Formula, Symmetry, System, Method, Result, observed
Cs2AgSbCl6 double perovskite, Fm-3m, -, HSE06, calculated band gap 2.15 eV, -
orthorhombic ZnBeO₂(100) slab, #33, -, the study of adsorption in HSE06 (starting from r2SCAN's structures), adsorption energy of H by HSE06 0.53 eV, -
CaZn, Cmcm, (010) surface, r2SCAN, work function 2.62 eV, -
orthorhombic MoTeSe, #62, -, rev-vdW-DF2, net moment 0.00 μB per atom, -
Pt4Si, Cmmm, "(131) surface, sites: 2", the study of adsorption in the RPA (on RPBE's orbitals and structures), "energy of CO on one atom less that at its best other site, in the RPA 0.13 eV", -
YAg3Te3, R-3, -, r2SCAN, density 6.78 g/cm³; energy above competing phases 9 meV/atom; cohesive energy 3.45 eV/atom, -
tetragonal ScPdAg₂, #139, -, r2SCAN, shear modulus 39 GPa; Young's modulus 105 GPa, -
BaCu2Al3, Cmcm, -, r2SCAN+rVV10, density 5.07 g/cm³; energy above competing phases -43 meV/atom; cohesive energy 3.96 eV/atom; states at Fermi level 0.21 per eV per atom, -
CaYScO4, Pnma, -, HSE06, calculated least direct gap 5.21 eV; calculated band gap with spin-orbit coupling 5.21 eV; density 4.48 g/cm³; energy above competing phases 35 meV/atom, -
PbHg7Zn24S32, Cm, -, r2SCANh, net moment 0.00 μB per atom, -
rhombohedral LiCu₃S₃, #148, neutral V_Cu, r2SCAN, change of the net moment by a vacancy 0.00 μB, -
HfTi7Sn16O32, I222, -, r2SCAN, density 5.55 g/cm³; energy above competing phases 31 meV/atom; cohesive energy 5.48 eV/atom, -
YMgAg, P-62m, -, r2SCAN, volume 23.5 Å³ per atom, volume 23.37 Å³/atom (diffraction)
orthorhombic Ta₂₄W₇Fe, #69, -, r2SCAN, volume 17.3 Å³ per atom, -
cubic Sc₈N₇, #225, -, r2SCAN, volume 12.2 Å³ per atom, -
Ta3Mo, Immm, -, r2SCAN, energy of formation -0.12 eV per atom, -
monoclinic RhSi₁₅C₁₆, #8, -, r2SCAN, calculated band gap 0.26 eV, -
Mn3Co2, P4132, -, r2SCAN, bulk modulus 118 GPa, -
orthorhombic LuAlO₃ (lutetium orthoaluminate), #62, Liᵢ, "the study of a defect (r2SCAN, against HSE06's band edges, with one trapped carrier's self-interaction removed)", "defect's formation energy in mid-gap, under the growth that favours it 2.22 eV; interstitial's formation energy in mid-gap, from its element 1.55 eV", -
CuAu-ordered In₀.₅Al₀.₅As(001) slab, #115, -, r2SCAN, surface energy 0.90 J/m², -
orthorhombic Y₂Co₂In, #65, -, r2SCAN, shear modulus 41 GPa; Young's modulus 104 GPa, -
orthorhombic ordered Mg₀.₅Zn₀.₅S, #31, -, r2SCAN+rVV10, volume 20.9 Å³ per atom, -
Sn2Sb2Te5, P-3m1, -, vdW-DF-cx, density 6.53 g/cm³; energy above competing phases 2 meV/atom, -
monoclinic Cr₇Se₈, #12, -, r2SCAN, bulk modulus 78 GPa, -
trigonal Sb₃Te₂S, #164, -, r2SCAN+rVV10, bulk modulus 31 GPa, -
Y4Zr3O12, P-1, neutral O vacancy, r2SCAN, change of the net moment by a vacancy 0.00 μB, -
calcite-type vanadium(III) borate(101̄4) slab, #167, -, r2SCAN+U, adsorption energy of H2O on a metal or metalloid ion -1.27 eV; adsorption energy of NH3 on a metal or metalloid ion -1.45 eV; adsorption energy of H2O on a metal or metalloid ion less that of NH3 0.18 eV, -
trigonal HfTeSe, #156, -, rev-vdW-DF2, volume 27.5 Å³ per atom, -
monoclinic Ca₂PuRu₂, #15, -, r2SCAN, calculated band gap 0.00 eV, -
orthorhombic Zr₃SbN(130) slab, #63, -, r2SCAN, surface energy 1.17 J/m², -
monoclinic Na₂UTiO₆, #14, -, r2SCAN, net moment 0.00 μB per atom, -
L12 Fe₃Pt(111) slab, -, -, r2SCAN, work function 4.87 eV, -